Calculated properties

* orthorhombic Ga₂AlP₃ (space group Imm2), (010) face, 11.7 Å thick layer: PBE+D3 ionization potential (IP) 5.50 eV
* trigonal Nb₂O₃Se (space group P3m1), niobium-site tantalum (3-fold site), 25% Ta-doped, at a (0001) biaxial strain of -3% (ordered structure's axes): PBE+D3(BJ) cell parameter a 2.973 Å, unit cell dimension c 10.61 Å, ⟨d⟩ from the doped site to its 3 NNs 2.049 Å, lattice volume change on a per-atom basis 0.199 %
* GeSiO4 (space group Cmmm), neutral F interstitial, 24-atom cell, from the pure elements: DFT (PBEsol) formation enthalpy 3.67 eV
* Ag2LiCl2Br (space group P3m1), (11-20) surface, 5.8 Å film: HSE06 hybrid DFT ionization potential (IP) 7.20 eV
* delta-WN (space group P6̄m2), tungsten-site manganese, 1/18 substitution: HSE03 net magnetic moment of the simulation cell (spin only) 3.805 μB, largest local spin magnetic moment μ_spin 3.891 μB
* cubic perovskite SrHfO₃, neutral oxygen self-interstitial, 40-atom cell, chemical potentials of the pure elements: SevenNet-0 (machine-learned potential) formation enthalpy 1.83 eV
* cubic ZnTe (space group F4̄3m), (110) face, 13.1 Å thick layer: DFT (PBE) ionization potential (IP) 5.19 eV; vs experiment: ionisation energy 5.76 eV ((110) face)
* spinel CdIn₂O₄, neutral hydrogen in an interstitial position, 28-atom cell, chemical potentials of the pure elements: r2SCAN meta-GGA (remark: doubtful: it includes the strain energy of another functional's geometry) formation enthalpy 0.67 eV
* LaSbOSe2 (space group P4/nmm), (100) surface, 8.1 Å film: LAK electron affinity χ 4.08 eV
* trigonal MgAl₂SiO₆ (space group P3̄m1), neutral magnesium vacancy defect, supercell of 40 atoms: PBE+D3(BJ) net magnetic moment of the simulation cell (spin only) 1.994 μB, largest local spin magnetic moment μ_spin 0.277 μB
* monoclinic As₂Se₃ (space group C2/m), ultrathin sheet, 1-layer: PBE+D3(BJ) calculated bandgap 0.78 eV; vs experiment: bulk As2Se3 (amorphous): optical gap 1.75 eV (approximate)
* cubic B₄PN₃ (space group Pm3̄m): DFT (PBE) maximum zone-centre vibrational frequency of the computational cell 829.5 cm-1
* triclinic Sn₂SiGeO₈ (space group P1): PBEsol+D3(BJ) (remark: doubtful: it includes the strain energy of another functional's geometry) heat of formation -1.81 eV/atom
* trigonal ZnSiN₂ (space group P3m1), (112̄0) face, 7.6 Å thick layer: revPBE+D3(BJ) ionization potential (IP) 5.07 eV
* orthorhombic TiZrGeSi₃ (space group C222): DFT (PBEsol) heat of formation -0.61 eV/atom
* β-Cu₂HgI₄ (space group I4̄2m), (101) face, 16.7 Å thick layer: DFT (PBEsol) electron affinity χ 4.12 eV